Simulation summary

With LDA, we obtain for rock-salt CaO (remark: without LO-TO splitting) a highest zone-center phonon frequency of 292 cm⁻¹. Experiment gives it a highest zone-centre phonon of 295 cm⁻¹ (infrared dielectric response).

Calculations on NNb [Fm-3m, no. 225] (in the unit cell of HfN) with PBEsol (remark: without LO-TO splitting) yield a highest zone-center phonon frequency of 288 cm⁻¹.

With PBEsol, we obtain for ScGa2AlO6 [R3] (-2.25% biaxial strain in the (0001) plane) (remark: without LO-TO splitting) a highest zone-center phonon frequency of 703 cm⁻¹.

With GFN1-xTB (tight binding), we obtain for GeSi3Sn2 [I-4m2, no. 119] (under 1 GPa pressure) (remark: without LO-TO splitting) a highest zone-center phonon frequency of 377 cm⁻¹.

With PBEsol, we obtain for AgBa2Sb [Fm-3m, no. 225] ((001) plane strained biaxially by +3%) (remark: without LO-TO splitting) a highest zone-center phonon frequency of 87 cm⁻¹.

Calculations on AlGaInN3 [P3m1, no. 156] with PBE (remark: without LO-TO splitting) yield a highest zone-center phonon frequency of 723 cm⁻¹.

With PBE, we obtain for O2Ti [P6222, no. 180] ((10-10) plane strained biaxially by +2%) (remark: without LO-TO splitting) a highest zone-center phonon frequency of 946 cm⁻¹. Measurements on unstrained O2Ti (rutile, P42/mnm) find a highest zone-centre phonon of 826 cm⁻¹ (B2g, highest Raman-active mode).

With MACE-MPA-0 (machine-learned potential), we obtain for Nd2O6VZn [P4/mmm, no. 123] (remark: without LO-TO splitting) a highest zone-center phonon frequency of 675 cm⁻¹.

Calculations on hexagonal BaO3Ti [P63/mmc, no. 194] (under uniaxial strain of +2% in the [1-100] direction, other dimensions fixed) with PBE (remark: without LO-TO splitting) yield a highest zone-center phonon frequency of 719 cm⁻¹. In experiments on unstrained BaO3Ti (P4mm), the highest zone-centre phonon is 519 cm⁻¹ (polycrystal, Raman).

With PBE, we obtain for HfZr3S8 [I-42m] (remark: without LO-TO splitting) a highest zone-center phonon frequency of 372 cm⁻¹.

With PBEsol, we obtain for LiO [P42/mmc, no. 131] (in the unit cell of AgO) (remark: without LO-TO splitting) a highest zone-center phonon frequency of 314 cm⁻¹. Experimentally, unstrained LiO (P63/mmc) has a highest zone-centre phonon of 790 cm⁻¹ (powder, Raman).

With PET-OMat-S (machine-learned potential), we obtain for CuPt-ordered As2GaIn (ε_biax = +2.4% in the (0001) plane, all other strains zero) (remark: without LO-TO splitting) a highest zone-center phonon frequency of 222 cm⁻¹.

With SevenNet-l3i5 (machine-learned potential), we obtain for AlGaO5Sn [P2/m, no. 10] (remark: without LO-TO splitting) a highest zone-center phonon frequency of 756 cm⁻¹.

With PET-OMat-S (machine-learned potential), we obtain for W2TeO9 [P4/mmm] (remark: without LO-TO splitting) a highest zone-center phonon frequency of 951 cm⁻¹.

Calculations on BaGa6Zr [P4/mmm, no. 123] with PET-OMat-S (machine-learned potential) (remark: without LO-TO splitting) yield a highest zone-center phonon frequency of 174 cm⁻¹.

Calculations on Hg2SeTe [P-4m2] with PBEsol (remark: without LO-TO splitting) yield a highest zone-center phonon frequency of 151 cm⁻¹.